[rVV10] Ni2AsBr (P3m1), at 4 GPa: cell volume per atom = 18.3 Å^3/atom
[DFT-PBEsol] O2 Si1 (Cc), pressure: 4 GPa: cell volume per atom = 13.1 Å^3/atom; vs observed: O2 Si1 (Cc) at ambient pressure: volume = 14.74 Å³/atom (diffraction)